Relaxed structures from a DFT study of interstitial Ag in Te (P3121)

They can include metastable forms and reference structures, such as a clean host or a free molecule. Learned potentials proposed many of the starting structures, and made any amorphous part.

A periodic cell (AgTe54, charge +1), relaxed in r2SCAN+rVV10 with forces of up to 0.11 eV/Å left:
55
Lattice="-13.4167 0 0 -6.7084 -11.6192 0 -6.7084 3.8731 11.8911" pbc="T T T"
Te -9.568 -8.804 0.016
Te -11.774 -4.934 0.015
Te -7.317 -4.941 0.008
Te -5.059 -1.076 0.005
Te -0.644 -1.073 0.005
Ag -16.235 -10.029 0.783
Te -12.158 -7.658 2.046
Te -7.811 -7.725 2.01
Te -10.003 -3.867 2.003
Te -5.533 -3.865 1.999
Te -14.476 -3.837 1.99
Te -12.314 -0.011 2.005
Te -3.281 0.002 1.987
Te -16.773 -7.518 2.06
Te -7.704 -0.109 2.068
Te -16.238 -2.817 3.946
Te -13.995 -6.661 3.964
Te -9.557 -6.698 3.97
Te -18.556 -6.641 4.027
Te -7.294 -2.871 3.973
Te -11.773 -2.833 3.954
Te -14.034 1.038 3.959
Te -9.491 0.959 4.017
Te -5.042 1.024 3.955
Te -9.574 -8.856 5.927
Te -18.475 -8.824 5.943
Te -14.02 -8.805 5.949
Te -20.738 -4.956 6
Te -16.257 -4.928 5.964
Te -11.804 -4.945 5.96
Te -18.491 -1.084 5.959
Te -14.04 -1.081 5.955
Te -9.55 -1.097 5.984
Te -21.123 -7.811 7.859
Te -16.673 -7.743 7.922
Te -12.244 -7.737 7.926
Te -14.476 -3.854 7.936
Te -10.02 -3.874 7.929
Te -18.899 -3.839 7.923
Te -16.689 0 7.925
Te -12.225 0.003 7.916
Te -7.736 0.029 7.938
Te -22.919 -6.832 9.756
Te -20.654 -2.724 9.836
Te -11.777 -2.747 9.837
Te -18.436 -6.729 9.864
Te -14.013 -6.702 9.881
Te -16.241 -2.824 9.887
Te -18.451 1.028 9.884
Te -13.985 1.02 9.885
Te -9.523 1.085 9.876
Te -20.526 -4.784 11.846
Te -11.875 -4.81 11.87
Te -9.558 -1.001 11.883
Te -16.28 2.685 11.858

A periodic cell (AgTe54, charge -1), relaxed in r2SCAN+rVV10 with forces of up to 0.13 eV/Å left:
55
Lattice="-13.4167 0 0 -6.7084 -11.6192 0 -6.7084 3.8731 11.8911" pbc="T T T"
Te -9.577 -8.802 0.002
Te -7.332 -4.952 -0.001
Te -2.922 -5.043 0.013
Te -11.767 -4.942 0.012
Ag -16.392 -9.901 0.93
Te -12.328 0.014 1.942
Te -7.607 -7.71 2.026
Te -5.52 -3.852 1.983
Te -14.459 -3.806 1.963
Te -9.95 -3.823 1.995
Te -3.277 0.024 1.97
Te -11.954 -7.624 2.116
Te -7.69 0.012 2.109
Te -16.472 -7.409 2.277
Te -16.237 -2.837 3.91
Te -11.729 -2.836 3.94
Te -14.03 1.029 3.906
Te -18.527 -6.672 3.975
Te -9.416 -6.684 3.96
Te -13.75 -6.585 3.997
Te -7.279 -2.878 3.964
Te -5.014 1.038 3.953
Te -9.492 0.977 4.069
Te -18.543 -8.799 5.924
Te -14.026 -8.782 5.943
Te -9.574 -8.831 5.933
Te -11.786 -4.982 5.92
Te -7.356 -5.001 5.942
Te -16.275 -4.925 5.909
Te -5.096 -1.085 5.944
Te -14.051 -1.033 5.928
Te -9.569 -1.138 6.006
Te -21.107 -7.748 7.893
Te -16.702 -7.722 7.946
Te -14.444 -3.857 7.948
Te -18.88 -3.829 7.931
Te -16.664 0.037 7.937
Te -12.212 0.038 7.943
Te -12.266 -7.738 7.959
Te -9.954 -3.874 7.97
Te -7.749 0.047 7.956
Te -14.228 -6.847 9.833
Te -22.947 -6.749 9.781
Te -18.507 -6.67 9.864
Te -11.786 -2.902 9.88
Te -20.637 -2.784 9.865
Te -16.207 -2.844 9.896
Te -9.642 0.94 9.875
Te -18.485 1.018 9.877
Te -14.014 1.042 9.872
Te -12.072 -5.052 11.714
Te -7.512 2.672 11.785
Te -16.318 2.795 11.819
Te -20.596 -4.788 11.872
Te -11.853 2.845 11.86

A periodic cell (AgTe54, atomic moments summing to 0.6 μB), relaxed in r2SCAN+rVV10:
55
Lattice="-13.4167 0 0 -6.7084 -11.6192 0 -6.7084 3.8731 11.8911" pbc="T T T"
Te -9.568 -8.794 0.012
Te -11.764 -4.933 0.013
Te -7.325 -4.938 0.004
Ag -16.368 -9.972 0.909
Te -7.707 -7.716 2.02
Te -5.522 -3.854 1.99
Te -14.463 -3.819 1.98
Te -9.964 -3.844 2.001
Te -12.35 -0.003 1.964
Te -3.281 0.015 1.98
Te -12.064 -7.648 2.071
Te -7.695 -0.047 2.085
Te -16.6 -7.453 2.17
Te -16.239 -2.821 3.93
Te -11.745 -2.846 3.948
Te -14.044 1.037 3.94
Te -18.533 -6.665 4.002
Te -9.487 -6.701 3.959
Te -13.88 -6.633 3.976
Te -7.279 -2.875 3.97
Te -9.49 0.968 4.05
Te -5.035 1.03 3.954
Te -22.988 -8.842 5.94
Te -18.503 -8.808 5.94
Te -11.809 -4.985 5.925
Te -16.272 -4.929 5.939
Te -14.049 -1.061 5.944
Te -14.022 -8.801 5.951
Te -20.752 -4.976 5.975
Te -18.495 -1.083 5.954
Te -9.558 -1.128 5.998
Te -21.104 -7.772 7.879
Te -16.675 -7.721 7.943
Te -12.253 -7.735 7.942
Te -14.46 -3.855 7.934
Te -9.987 -3.894 7.934
Te -18.891 -3.832 7.931
Te -16.662 0.021 7.935
Te -12.218 0.025 7.924
Te -7.734 0.032 7.945
Te -22.925 -6.771 9.772
Te -14.132 -6.771 9.848
Te -18.474 -6.696 9.865
Te -20.659 -2.757 9.851
Te -16.222 -2.826 9.887
Te -11.767 -2.836 9.851
Te -18.461 1.027 9.877
Te -13.991 1.037 9.873
Te -9.569 1.017 9.875
Te -12.001 -4.938 11.753
Te -7.437 2.729 11.842
Te -16.29 2.75 11.835
Te -20.574 -4.786 11.871
Te -9.59 -1.078 11.887
Te -11.809 2.821 11.882

A periodic cell (AgTe54, charge +1), relaxed in r2SCAN+rVV10:
55
Lattice="-13.4167 0 0 -6.7084 -11.6192 0 -6.7084 3.8731 11.8911" pbc="T T T"
Te -18.504 -8.825 0.009
Te -14.034 -8.814 0.027
Te -9.598 -8.845 0.043
Te -11.78 -4.907 0.039
Te -5.12 -1.06 0.02
Te -14.035 -1.043 0.028
Te -9.534 -1.034 0.019
Te -9.87 -3.894 1.923
Te -14.571 -3.848 1.932
Te -12.219 -7.752 1.991
Te -7.755 -7.767 1.976
Te -16.725 -7.74 1.99
Te -5.561 -3.88 1.974
Te -12.21 0.039 1.984
Te -7.748 0.037 2.011
Te -3.332 0.015 1.998
Te -13.993 -6.775 3.944
Te -18.495 -6.718 3.947
Te -9.502 -6.738 3.934
Te -16.353 -2.792 3.889
Te -11.522 -2.779 3.892
Te -7.293 -2.834 3.946
Te -13.987 1.12 3.923
Te -9.508 1.075 3.965
Te -5.082 1.058 3.967
Ag -13.952 -3.694 5.068
Te -22.976 -8.81 5.964
Te -18.52 -8.801 5.964
Te -14.014 -8.826 5.985
Te -16.37 -4.988 6.018
Te -20.745 -4.931 5.969
Te -11.597 -4.929 6.005
Te -9.492 -0.999 6
Te -5.117 -1.037 5.977
Te -14.024 -0.87 6.012
Te -21.181 -7.727 7.944
Te -16.745 -7.717 7.952
Te -12.22 -7.735 7.96
Te -18.98 -3.851 7.959
Te -14.618 -3.886 8.043
Te -9.893 -3.81 8.012
Te -16.748 0.037 7.972
Te -12.197 0.083 7.983
Te -7.738 0.069 7.976
Te -22.933 -6.684 9.909
Te -18.511 -6.691 9.911
Te -14.01 -6.709 9.907
Te -20.718 -2.813 9.93
Te -11.753 -2.839 9.901
Te -18.479 1.089 9.929
Te -14.009 1.094 9.902
Te -9.549 1.091 9.902
Te -16.334 -2.825 9.968
Te -14.032 -1.061 11.869
Te -9.605 -1.067 11.878

A periodic cell (AgTe54, charge +1), relaxed in r2SCAN+rVV10:
55
Lattice="-13.4167 0 0 -6.7084 -11.6192 0 -6.7084 3.8731 11.8911" pbc="T T T"
Te -5.122 -8.856 0.013
Te -9.557 -8.834 0.007
Te -7.299 -4.962 0.003
Te -14.029 -1.074 0.021
Te -5.066 -1.06 0.008
Te -9.529 -1.075 0.072
Te -9.932 -3.974 1.917
Te -14.512 -3.894 1.945
Te -7.751 -7.761 1.986
Te -16.721 -7.699 1.955
Te -12.195 -7.746 1.983
Te -5.491 -3.881 1.964
Te -12.256 0.001 2.001
Te -3.279 0.008 1.989
Te -7.688 0.068 1.97
Te -11.796 -3.041 3.786
Te -9.457 1.239 3.84
Te -18.485 -6.658 3.92
Te -13.985 -6.717 3.927
Te -9.511 -6.742 3.95
Te -7.241 -2.862 3.913
Te -16.23 -2.831 3.928
Te -5.033 1.042 3.947
Te -14.009 1.095 3.913
Te -18.502 -8.753 5.924
Te -11.879 -5.127 5.898
Te -16.29 -4.955 5.933
Te -9.189 -0.797 5.855
Te -22.959 -8.831 5.966
Te -13.991 -8.795 5.957
Te -20.713 -4.939 5.95
Te -18.475 -1.069 5.964
Te -14.065 -0.975 5.973
Ag -11.497 -2.143 6.497
Te -21.17 -7.744 7.948
Te -16.71 -7.708 7.919
Te -18.919 -3.869 7.93
Te -14.521 -3.904 7.93
Te -12.222 -7.735 7.952
Te -10.036 -4.015 7.985
Te -16.716 0.004 7.961
Te -7.608 0.143 8.019
Te -12.307 0.2 8.018
Te -22.929 -6.764 9.929
Te -18.467 -6.686 9.88
Te -14.008 -6.701 9.891
Te -11.791 -2.926 9.925
Te -20.688 -2.836 9.879
Te -16.248 -2.847 9.887
Te -18.45 1.026 9.936
Te -9.508 1.109 9.886
Te -14.085 1.101 9.983
Te -9.581 -1.051 11.849
Te -20.71 -4.932 11.889
Te -18.497 -1.152 11.874

A periodic cell (AgTe54, atomic moments summing to 0.6 μB), relaxed in r2SCAN+rVV10 with forces of up to 0.14 eV/Å left:
55
Lattice="-13.4167 0 0 -6.7084 -11.6192 0 -6.7084 3.8731 11.8911" pbc="T T T"
Te -9.547 -8.808 0.033
Te -5.183 -8.837 0.001
Te -7.271 -4.917 0.043
Te -9.533 -1.165 0.003
Te -5.088 -1.077 0.028
Te -13.993 -9 0.102
Te -11.696 -4.907 0.065
Te -16.757 -7.683 1.944
Te -12.174 -7.769 1.992
Te -7.718 -7.713 2.02
Te -14.49 -3.821 1.983
Te -5.432 -3.816 2.025
Te -12.247 0.017 1.98
Te -7.702 0.036 2.007
Te -3.248 0.038 2.014
Te -9.974 -3.857 2.07
Te -14.084 -6.762 3.851
Te -18.503 -6.649 3.923
Te -11.951 -2.92 3.895
Te -16.263 -2.758 3.941
Te -13.987 1.057 3.944
Te -9.54 1.093 3.864
Te -9.491 -6.709 3.979
Te -7.228 -2.798 3.991
Te -4.983 1.058 3.996
Te -9.791 -1.074 5.662
Te -12.118 -5.127 5.769
Te -18.513 -8.779 5.936
Te -14.119 -8.843 5.896
Te -16.307 -4.919 5.922
Te -22.92 -8.812 5.986
Te -20.667 -4.897 5.991
Te -18.421 -0.994 6.027
Te -14.034 -1.047 5.955
Te -16.707 -7.704 7.918
Te -12.285 -7.696 7.888
Te -10.322 -4.147 7.927
Te -18.772 -3.898 7.943
Te -14.502 -3.858 7.926
Te -12.136 0.021 7.93
Te -21.101 -7.729 7.962
Te -16.529 0.069 7.998
Ag -8.69 -2.027 8.067
Te -7.556 0.397 8.089
Te -22.906 -6.79 9.934
Te -18.446 -6.712 9.906
Te -14.038 -6.699 9.859
Te -11.9 -2.882 9.906
Te -16.211 -2.82 9.911
Te -13.896 1.041 9.9
Te -9.54 1.171 9.917
Te -20.435 -2.962 10.027
Te -18.252 1.139 9.966
Te -9.579 -0.998 11.846
Te -7.358 2.813 11.876

A periodic cell (AgTe54, charge -1), relaxed in r2SCAN+rVV10 with forces of up to 0.14 eV/Å left:
55
Lattice="-13.4167 0 0 -6.7084 -11.6192 0 -6.7084 3.8731 11.8911" pbc="T T T"
Te -2.863 -4.88 0.046
Te -14.128 -9.209 0.106
Te -9.651 -1.271 0.073
Te -11.711 -5.278 0.301
Te -16.74 -7.731 1.948
Te -12.235 -7.948 2.015
Te -7.744 -7.698 1.965
Te -14.517 -3.767 2.016
Te -9.97 -3.849 2.024
Te -5.538 -3.822 1.987
Te -7.819 -0.085 2.013
Te -12.254 0.063 1.957
Te -3.269 0.059 1.97
Te -18.472 -6.669 3.911
Te -13.968 -6.668 3.878
Te -9.509 -6.662 3.898
Te -11.766 -2.777 3.932
Te -7.29 -2.774 3.922
Te -16.281 -2.71 3.948
Te -14.005 1.097 3.924
Te -9.562 1.097 3.928
Te -5.073 1.135 3.871
Te -23.01 -8.886 5.948
Te -18.529 -8.865 5.937
Te -13.977 -8.69 5.915
Te -20.764 -5.079 5.92
Te -16.252 -4.957 5.924
Te -11.768 -4.912 5.947
Te -9.606 -1.047 5.889
Te -18.52 -1.136 5.968
Te -14.058 -1.111 5.96
Te -18.927 -3.958 7.834
Te -7.798 0.154 7.774
Te -21.23 -7.75 7.918
Te -16.705 -7.678 7.886
Te -12.164 -7.549 7.901
Te -14.478 -3.771 7.895
Te -9.947 -3.816 7.899
Te -16.751 0.045 7.889
Te -12.259 0.051 7.906
Te -13.961 -6.53 9.794
Te -11.704 -2.737 9.819
Te -18.389 1.23 9.842
Te -9.534 1.253 9.756
Te -22.939 -6.715 9.91
Te -18.472 -6.669 9.862
Te -20.676 -3.179 9.861
Te -16.25 -2.747 9.861
Te -14.01 1.096 9.87
Ag -20.557 -0.444 10.54
Te -16.217 -4.907 11.868
Te -11.801 -4.933 11.854
Te -14.003 -1.03 11.881
Te -11.75 2.834 11.873
Te -7.31 2.895 11.868

A periodic cell (AgTe54, charge +1), relaxed in r2SCAN+rVV10 with forces of up to 0.11 eV/Å left:
55
Lattice="-13.4167 0 0 -6.7084 -11.6192 0 -6.7084 3.8731 11.8911" pbc="T T T"
Te -14.038 -8.797 0.02
Te -16.171 -4.898 0.023
Te -11.813 -4.925 0.021
Te -14.017 -1.064 0.038
Ag -5.838 -6.556 1.466
Te -12.269 -7.732 2.008
Te -14.414 -3.819 2.025
Te -10.028 -3.85 2.006
Te -5.581 -3.745 1.967
Te -12.229 0.017 2.014
Te -7.764 0.015 1.978
Te -3.332 0.007 1.984
Te -8.177 -7.924 2.098
Te -16.481 -7.707 2.07
Te -5.091 1.033 3.949
Te -13.997 -6.691 3.987
Te -9.747 -6.676 4.04
Te -16.198 -2.803 3.964
Te -11.767 -2.798 3.968
Te -7.332 -2.787 3.96
Te -14.015 0.992 3.982
Te -9.499 1.03 3.957
Te -18.244 -6.75 4.119
Te -7.342 -4.924 5.945
Te -18.431 -8.898 6.035
Te -9.686 -8.854 5.975
Te -14.035 -8.826 5.995
Te -16.177 -4.891 6.019
Te -11.789 -4.891 5.988
Te -14.026 -1.088 5.973
Te -9.547 -1.066 5.964
Te -5.109 -1.079 5.962
Te -21.238 -7.739 7.873
Te -18.963 -3.859 7.929
Te -9.919 -3.839 7.928
Te -16.746 0.011 7.937
Te -12.208 0.03 7.929
Te -7.737 0.018 7.943
Te -16.639 -7.748 7.966
Te -12.246 -7.73 7.968
Te -14.465 -3.815 8.012
Te -18.482 -6.688 9.841
Te -14.016 1.189 9.781
Te -22.937 -6.697 9.87
Te -13.994 -6.706 9.924
Te -20.713 -2.805 9.896
Te -16.319 -2.811 9.895
Te -11.64 -2.793 9.871
Te -18.495 1.054 9.903
Te -9.482 1.059 9.904
Te -16.492 -5.003 11.845
Te -14.135 -0.884 11.784
Te -25.054 -4.88 11.887
Te -16.272 2.828 11.885
Te -11.8 2.85 11.87

A periodic cell (AgTe54, charge +1), relaxed in r2SCAN+rVV10 with forces of up to 0.13 eV/Å left:
55
Lattice="-13.4167 0 0 -6.7084 -11.6192 0 -6.7084 3.8731 11.8911" pbc="T T T"
Te -18.499 -8.816 0.048
Te -14.036 -8.801 0.01
Te -9.589 -8.817 0.025
Te -11.825 -4.961 0.023
Te -7.411 -4.992 0.035
Te -9.578 -1.057 0.026
Te -0.645 -1.101 0
Te -5.55 -3.881 1.942
Te -7.647 -0.048 1.898
Te -16.673 -7.703 1.979
Te -12.242 -7.732 2.002
Te -7.809 -7.75 2.006
Te -14.477 -3.876 1.987
Te -10.026 -3.892 1.999
Te -12.31 -0.039 1.956
Te -3.337 -0.021 1.956
Te -18.45 -6.543 3.868
Te -7.29 -2.865 3.918
Te -16.263 -2.843 3.931
Te -14.107 0.967 3.908
Te -5.064 1.025 3.928
Te -9.305 1.073 3.857
Te -13.998 -6.692 3.956
Te -9.567 -6.713 3.962
Te -11.785 -2.905 3.958
Ag -11.696 0.45 5.343
Te -7.344 -4.937 5.947
Te -13.997 -8.784 5.985
Te -9.595 -8.815 5.973
Te -18.486 -8.449 6.026
Te -11.818 -4.975 5.985
Te -16.286 -4.928 5.959
Te -14.178 -1.216 6.01
Te -9.413 -1.076 5.96
Te -5.117 -1.081 5.952
Te -18.963 -3.859 7.93
Te -16.768 -0.005 7.946
Te -21.247 -7.731 7.972
Te -12.226 -7.722 7.966
Te -16.62 -7.622 8.004
Te -14.517 -3.869 7.96
Te -10.021 -3.876 7.955
Te -7.692 0.035 7.978
Te -12.441 -0.113 8.084
Te -22.982 -6.683 9.925
Te -14.002 -6.687 9.914
Te -18.475 -6.629 9.899
Te -11.796 -2.874 9.925
Te -20.721 -2.824 9.89
Te -16.291 -2.826 9.906
Te -18.508 1.042 9.912
Te -9.53 1.019 9.876
Te -14.155 1.034 9.977
Te -11.801 2.814 11.841
Te -9.561 -1.075 11.886

A periodic cell (AgTe54, charge -1), relaxed in r2SCAN+rVV10 with forces of up to 0.14 eV/Å left:
55
Lattice="-13.4167 0 0 -6.7084 -11.6192 0 -6.7084 3.8731 11.8911" pbc="T T T"
Te -14.065 -8.766 0.011
Te -18.41 -8.689 0.033
Te -16.228 -4.9 0.03
Te -11.81 -4.915 0.011
Ag -7.838 -10.091 1.371
Te -12.09 -7.693 2.023
Te -14.404 -3.792 2.017
Te -9.983 -3.813 1.994
Te -5.54 -3.762 1.959
Te -7.764 0.048 1.984
Te -3.537 0.008 1.965
Te -16.472 -7.625 2.076
Te -12.073 0.082 2.106
Te -7.537 -7.421 2.168
Te -9.555 -6.654 3.941
Te -7.328 -2.813 3.913
Te -13.9 -6.67 3.964
Te -18.272 -6.603 4
Te -16.203 -2.842 3.969
Te -11.745 -2.838 3.973
Te -9.49 1.069 3.978
Te -5.17 1.076 3.955
Te -13.855 0.994 4.146
Te -9.603 -8.76 5.92
Te -16.299 -5.01 5.903
Te -7.358 -4.908 5.911
Te -5.161 -1.022 5.932
Te -18.446 -8.783 6.013
Te -14.03 -8.754 5.993
Te -11.812 -4.957 5.955
Te -9.561 -1.05 5.979
Te -14.032 -1.198 6.052
Te -18.933 -3.828 7.94
Te -16.7 0.067 7.934
Te -21.16 -7.684 7.956
Te -16.705 -7.676 8.012
Te -12.122 -7.671 7.956
Te -14.429 -3.848 7.953
Te -9.928 -3.802 7.96
Te -12.183 0.032 7.973
Te -7.689 0.075 7.966
Te -18.732 -6.805 9.849
Te -22.98 -6.633 9.883
Te -13.949 -6.619 9.851
Te -16.265 -2.852 9.861
Te -20.684 -2.804 9.898
Te -11.689 -2.783 9.913
Te -14.118 0.953 9.854
Te -18.482 1.077 9.88
Te -9.514 1.064 9.898
Te -16.571 -5.022 11.662
Te -12.08 2.655 11.771
Te -14.129 -1.157 11.881
Te -16.325 2.861 11.878
Te -7.293 2.896 11.86

A periodic cell (AgTe117, charge -1), relaxed in r2SCAN+rVV10:
118
Lattice="11.1806 11.6192 5.9455 -11.1806 11.6192 -5.9455 -6.7084 11.6192 11.8911" pbc="T T T"
Te -10.109 11.591 -4.017
Te -7.518 15.806 -3.597
Te -5.036 8.776 -1.95
Te -7.26 12.68 -1.879
Te -9.627 16.522 -1.94
Te -4.765 16.62 -1.885
Te -0.765 22.025 -0.065
Te -5.045 6.696 0.032
Te -0.599 6.684 0.008
Te -7.294 10.569 0.042
Te -2.809 10.572 0.019
Te -9.571 14.435 0.033
Te -0.543 14.455 0.044
Te -2.795 18.234 0.009
Te -11.849 18.336 0.006
Te -7.313 18.306 -0.003
Te -4.954 14.506 0.052
Te -0.968 3.817 1.938
Te -3.25 7.73 2.002
Te 1.199 7.72 1.987
Te -5.511 11.627 2
Te -1.002 11.62 1.994
Te 3.464 11.585 1.968
Te -12.228 15.492 1.985
Te -7.787 15.487 2.001
Te 1.247 15.503 2.015
Te -10.022 19.343 1.973
Te -5.506 19.333 1.979
Te -14.472 19.367 1.997
Te -1.003 19.375 2.033
Te 3.453 19.392 2.019
Te -3.295 23.203 1.972
Te -3.202 15.514 2.054
Te -2.793 4.867 3.932
Te 3.891 8.744 3.948
Te -7.35 12.638 3.948
Te -7.3 20.387 3.948
Te -0.632 24.257 3.933
Te -5.066 8.766 3.969
Te -0.599 8.775 3.957
Te 1.679 12.639 3.957
Te 6.09 12.605 3.956
Te -2.799 12.659 3.967
Te -9.566 16.516 3.985
Te -5.072 16.525 3.982
Te 3.899 16.539 3.968
Te -0.549 16.556 3.983
Te -11.779 20.409 3.963
Te -2.841 20.381 3.958
Te 1.684 20.449 3.975
Te -5.068 24.267 3.955
Te 6.082 10.545 5.947
Te -2.847 10.576 5.94
Te 1.65 10.566 5.938
Te -5.102 14.425 5.937
Te 8.304 14.416 5.946
Te 3.893 14.456 5.945
Te -2.845 18.307 5.945
Te -14.033 22.213 5.92
Te -5.077 22.204 5.949
Te -0.637 22.184 5.925
Te -2.826 26.065 5.941
Te -9.556 14.433 5.962
Te -0.558 14.472 5.963
Te -11.765 18.341 5.958
Te -7.284 18.34 5.956
Te 1.662 18.361 5.958
Te -9.517 22.216 5.955
Te -7.247 26.093 5.968
Ag -14.235 25.021 6.887
Te -5.634 11.542 7.899
Te -1.041 11.603 7.894
Te 3.422 11.608 7.932
Te -7.751 15.457 7.94
Te -3.328 15.457 7.92
Te 1.204 15.517 7.942
Te 5.703 15.473 7.918
Te -1.083 19.343 7.948
Te -9.969 19.361 7.944
Te -5.486 19.375 7.934
Te -7.716 23.223 7.935
Te -3.279 23.217 7.924
Te 1.146 23.204 7.928
Te -5.421 27.111 7.942
Te 3.431 19.359 7.954
Te -12.186 23.251 8.017
Te -9.718 27.187 8.035
Te -7.546 12.449 9.83
Te -2.876 12.635 9.813
Te 1.652 12.67 9.909
Te -9.544 16.492 9.917
Te -5.117 16.479 9.892
Te 3.915 16.525 9.912
Te -0.59 16.576 9.92
Te -2.889 20.307 9.936
Te -7.298 20.379 9.915
Te 1.59 20.408 9.903
Te -5.053 24.246 9.908
Te -0.631 24.236 9.911
Te -9.483 24.272 9.933
Te -7.182 28.163 9.946
Te -2.82 28.153 9.919
Te -5.092 32.006 9.921
Te -5.416 14.329 11.679
Te 3.8 22.139 11.835
Te -2.875 18.23 11.936
Te 1.642 18.332 11.884
Te 6.105 18.329 11.899
Te -5.083 22.174 11.896
Te -0.659 22.15 11.867
Te -2.826 26.069 11.905
Te -5.052 29.936 11.92
Te -0.433 14.602 11.96
Te -0.998 19.361 13.881
Te 3.443 19.354 13.861
Te 1.207 23.16 13.886
Te -1.028 27.098 13.881
Te 1.601 20.323 15.837

A periodic cell (AgTe117, atomic moments summing to 0.6 μB), relaxed in r2SCAN+rVV10:
118
Lattice="11.1806 11.6192 5.9455 -11.1806 11.6192 -5.9455 -6.7084 11.6192 11.8911" pbc="T T T"
Te -10.105 11.604 -3.979
Te -5.053 8.744 -1.949
Te -7.267 12.629 -1.883
Te -9.641 16.57 -1.891
Te -4.923 16.6 -1.916
Te -5.055 6.678 0.037
Te -0.6 6.705 0.001
Te -2.822 10.569 0.018
Te -9.563 14.452 0.04
Te -5.005 14.496 0.037
Te -0.577 14.458 0.027
Te -11.836 18.35 0.016
Te -7.313 18.329 0.004
Te -2.832 18.284 0.01
Te -0.706 22.123 -0.031
Te -7.292 10.544 0.054
Te -1.044 3.867 1.985
Te -3.267 7.735 2.002
Te 1.18 7.739 1.988
Te -5.508 11.618 2.003
Te -1.023 11.619 1.984
Te 3.444 11.6 1.968
Te -12.244 15.493 1.99
Te -7.766 15.488 1.999
Te -3.238 15.511 2.027
Te 1.214 15.494 2.003
Te -9.993 19.346 1.974
Te -14.467 19.368 1.993
Te -5.511 19.352 1.983
Te -1.036 19.367 2.003
Te 3.436 19.367 2.008
Te -3.312 23.221 1.98
Te 3.492 4.158 2.22
Te -2.846 4.906 3.964
Te -5.081 8.778 3.97
Te -0.61 8.797 3.959
Te 3.877 8.773 3.951
Te -7.334 12.645 3.956
Te 1.66 12.645 3.953
Te 6.095 12.636 3.959
Te -2.819 12.662 3.958
Te -9.561 16.52 3.972
Te -5.077 16.531 3.974
Te 3.883 16.529 3.972
Te -0.577 16.552 3.973
Te -11.762 20.391 3.96
Te -7.31 20.39 3.956
Te -2.843 20.396 3.957
Te 1.655 20.418 3.976
Te -5.086 24.279 3.962
Te -0.644 24.283 3.963
Te -2.845 10.575 5.926
Te 1.654 10.568 5.932
Te 6.09 10.565 5.944
Te -5.093 14.435 5.936
Te -0.568 14.467 5.95
Te -2.849 18.325 5.941
Te -14.023 22.149 5.906
Te -5.079 22.204 5.945
Te -0.628 22.197 5.937
Te -9.562 14.438 5.951
Te 3.881 14.449 5.951
Te 8.32 14.445 5.954
Te -11.768 18.328 5.957
Te -7.308 18.33 5.951
Te 1.65 18.335 5.951
Te -9.523 22.203 5.953
Te -7.281 26.082 5.968
Te -2.851 26.074 5.954
Ag -14.164 24.921 6.861
Te -5.6 11.574 7.905
Te -1.015 11.579 7.872
Te 3.431 11.599 7.925
Te -7.77 15.475 7.926
Te -3.299 15.463 7.901
Te 1.205 15.509 7.929
Te 5.668 15.482 7.933
Te 3.422 19.349 7.949
Te -9.979 19.351 7.938
Te -5.516 19.386 7.92
Te -1.07 19.362 7.927
Te -7.732 23.229 7.934
Te -3.29 23.236 7.923
Te 1.158 23.22 7.924
Te -5.478 27.108 7.941
Te -12.183 23.187 8.009
Te -9.839 27.18 8.003
Te -2.836 12.594 9.8
Te -7.448 12.56 9.859
Te 1.656 12.651 9.903
Te -9.551 16.515 9.914
Te -5.086 16.545 9.854
Te 3.881 16.53 9.924
Te -0.586 16.609 9.886
Te -7.308 20.399 9.91
Te -2.866 20.38 9.906
Te 1.606 20.415 9.901
Te -9.511 24.267 9.932
Te -5.065 24.27 9.908
Te -0.622 24.268 9.905
Te -7.259 28.159 9.931
Te -2.838 28.154 9.92
Te -5.084 32.013 9.919
Te -5.305 14.475 11.739
Te -0.442 14.599 11.902
Te -2.857 18.307 11.893
Te 6.102 18.335 11.905
Te 1.642 18.353 11.891
Te -5.074 22.189 11.889
Te -0.631 22.184 11.877
Te 3.816 22.168 11.859
Te -2.83 26.072 11.899
Te -5.065 29.946 11.916
Te -1.033 19.373 13.87
Te 3.432 19.364 13.874
Te 1.191 23.201 13.878
Te -1.041 27.099 13.88
Te 1.61 20.366 15.849
